Crystal	Symmetry	Case	Theory	Remark	Result	experiment
FLiBe	#148	-	DFT (r2SCAN)	-	constant-volume specific heat (Cv, 298 K) 1.28 J g⁻¹ K⁻¹	-
C14 Laves phase KAu2	-	-	DFT (r2SCAN)	-	vibrational Helmholtz energy A_vib at 50 K 16 meV/atom; vibrational Helmholtz energy A_vib at 100 K 7 meV/atom; vibrational Helmholtz energy A_vib at 200 K -25 meV/atom; vibrational Helmholtz energy A_vib at 298 K -69 meV/atom; vibrational Helmholtz energy A_vib at 600 K -248 meV/atom; vibrational Helmholtz energy A_vib at 1000 K -545 meV/atom	-
Sr5Bi3F	#140	holes	HSE06 with spin–orbit coupling	-	(PF/τ)_max (300 K) 2.2 ×10¹⁰ W/(m K² s); (PF/τ)_max (600 K) 6.4 ×10¹⁰ W/(m K² s); (PF/τ)_max (900 K) 12 ×10¹⁰ W/(m K² s)	-
La3Te4	I-43d	-	PBEsol with spin–orbit coupling	-	room-temperature resistivity 190.0 μΩ-cm	resistivity 360 μΩ cm (polycrystal, 295 K, PPMS transport measurement)
ZrGeTeSe3	Cmc21	-	r2SCAN+rVV10 and r2SCAN	-	effective LO phonon energy ħω_LO 23 meV	-
ordered Ta2W0.5Mo0.5	#123	-	DFT (r2SCAN)	-	temperature coefficient of resistivity at room temperature 0.36 % per K; electrical resistivity at 77 K 2.1 μΩ-cm; electrical resistivity ρ at room temperature of a 8 nm wire oriented along the most favourable of the three axes 18 μΩ-cm; current-weighted average electron MFP ⟨ℓ⟩ at room temperature 6.5 nm; τ_Drude (300 K) 8.5 fs; electronic heat conductivity λe at room temperature by the Wiedemann–Franz–Lorenz law 57 W/m-K	-
Cu(O2)F3	#10	-	hybrid DFT (HSE06)	-	high-frequency dielectric constant 5.34; refractive index n 2.31; birefringence δ 0.686; below-gap reflectance 0.157; electronic polarizability volume 10.2 Å³ per formula unit	-
magnesium pyrovanadate	#15	at 600 K	DFT (r2SCAN)	-	median mean free path of heat carriers 2.0 nm; median phonon group velocity (heat-carrying modes) 2.5 km/s; median lifetime of the phonons responsible for heat conduction 0.98 ps	-
Cu2BeSnTe4	I-4	-	r2SCAN+rVV10	-	vibrational Helmholtz energy A_vib at 50 K 28 meV/atom; vibrational Helmholtz energy A_vib at 100 K 23 meV/atom; vibrational Helmholtz energy A_vib at 200 K -1 meV/atom; vibrational Helmholtz energy A_vib at 298 K -35 meV/atom; vibrational Helmholtz energy A_vib at 600 K -184 meV/atom; vibrational Helmholtz energy A_vib at 1000 K -440 meV/atom	-
Tl3AsS3	#160	-	r2SCAN+rVV10	without LO-TO splitting	highest optical phonon frequency at Γ 355 cm⁻¹	highest zone-centre phonon 357 cm⁻¹ (powder, 77 K, infrared absorption)
Na2Ca3Br8	#12	at 300 K	r2SCAN+rVV10	-	median mean free path of heat carriers 9.5 nm; median phonon group velocity (heat-carrying modes) 1.3 km/s; median lifetime of the phonons responsible for heat conduction 6.4 ps	-
double perovskite YNMO	-	-	r2SCAN+U and HSE06	-	high-frequency dielectric constant 5.29; ionic dielectric constant ε_ion 11.4; refractive index n 2.30; birefringence δ 0.055; below-gap reflectance 0.155; electronic polarizability volume 15.2 Å³ per formula unit	-